PW91 run on Cd2HgZn2S5 [Cm] finished: theoretical minimum vertical band gap = 1.038 eV
DFT (PBE) run on Al2BiO6Sc [I-42m] (remark: doubtful: it includes the strain energy of another functional's geometry) finished: formation energy per atom = -2.52 eV/atom
AM05 run on O6Pb2TiZr [P4/mmm], started as P4/mmm (remark: doubtful) finished: electron effective mass = 0.27 m_e
rVV10 run on WMoTe4 [Pmma], -0.5% uniaxial strain along [001] finished: strain energy = 0.226 meV per atom, σ_uniaxial (tensile > 0) = -0.546 GPa
DFT (PBEsol) run on zincblende AsIn [F-43m] finished: average volume per atom = 28.2 Å3/atom [lab value: volume = 27.79 Å³/atom (diffraction)]
PET-OMat-S (machine-learned potential) run on AlPt [Pm-3m], on the lattice of NiAl finished: bulk modulus B_0 = 441 GPa
DFT (PBEsol) run on AuCsSe [Cmcm], +2.25% biaxial strain in the (001) plane finished: m_h* (harmonic average over directions) = 0.796 m_e, strain energy = 2.560 meV per atom, average in-plane stress (σ_xx + σ_yy)/2 (tensile > 0) = 0.504 GPa
PET-OMat-S (machine-learned potential) run on Al6Cu2Rh [C2/m], +2% uniaxial strain along [100] finished: strain energy = 2.402 meV per atom, σ_uniaxial (tensile > 0) = 2.333 GPa
DFT (r2SCAN) run on STeTi, isolated sheet, +3% uniaxial strain along a shortest lattice vector, other dimensions held (remark: doubtful) finished: density of states N(E) averaged over approximately E_F ± 0.2 eV = 0.224 states/eV per atom
DFT (PBE) run on Mo6NbW [Pmmm], +2.4% uniaxial strain along [100] finished: a-axis length = 3.255 Å, b lattice parameter = 6.327 Å, length of lattice vector c = 6.327 Å, calculated density = 10.86 g/cm^3, mean nearest-neighbor separation = 2.758 Å, minimum first-shell coordination distance d_min of W = 2.768 Å
rSCAN run on B2CoPt [Pmn2_1] finished: theoretical bandgap = 0.00 eV
DFT (PBEsol) run on Cd3SeTe2 [Cm], +0.5% uniaxial strain along [001] finished: average volume per atom = 32.1 Å3/atom
DFT (PBEsol) run on Mg4SnSiO8 [C2/m] finished: formation energy per atom = -2.57 eV/atom
AM05 run on InBAsSb [Pmm2] finished: density of states N(E) averaged over approximately E_F ± 0.2 eV = 0.479 states/eV per atom, average Fermi velocity = 6.596 10⁵ m/s
DFT (PBE) run on HfCrN [Cmmm] finished: magnetic moment = 0.24 μ_B/atom
DFT (r2SCAN) run on Ag2S4SnSr [C2/m] finished: formation energy per atom = -0.77 eV/atom
DFT (PBEsol) run on N2TaV [Pmm2], -3% uniaxial strain along [100] finished: density of states N(E) averaged over approximately E_F ± 0.2 eV = 0.121 states/eV per atom
DFT-LDA run on ordered Ge0.4Si0.6 [R3m], +3% biaxial strain in the (0001) plane, other dimensions held (remark: doubtful: the gap is so narrow that the bands may be inverted) finished: m_h* (harmonic average over directions) = 0.128 m_e
MACE-MPA-0 (machine-learned potential) run on CrLiMg6O8 [P4/mmm] finished: average volume per atom = 9.6 Å3/atom
MS2 run on GeS, isolated sheet finished: electron affinity = 3.40 eV
DFT (PBEsol) run on AgCu2Sn [Fm-3m] finished: average volume per atom = 15.3 Å3/atom
spline MEAM (force field) run on R8 Si, +2% biaxial strain in the (0001) plane, other dimensions held (remark: doubtful: the cells may differ in a second way, such as a distortion that only some of them made, so their differences needn't come from the stated change) finished: minimum optical phonon frequency ω_min at the Γ point (imaginary modes negative) = 113.2 1/cm
revPBE+D3(BJ) run on rocksalt AgBr finished: theoretical minimum vertical band gap = 2.772 eV [lab value: AgBr (phase not stated): smallest direct gap = 4.44 eV (4.2 K, exciton peak plus binding energy, optical absorption)]
DFT (PBEsol) run on S4Se4Sn3Ti [Cm], -3% uniaxial strain along [100] finished: strain energy = 4.239 meV per atom, σ_uniaxial (tensile > 0) = -1.787 GPa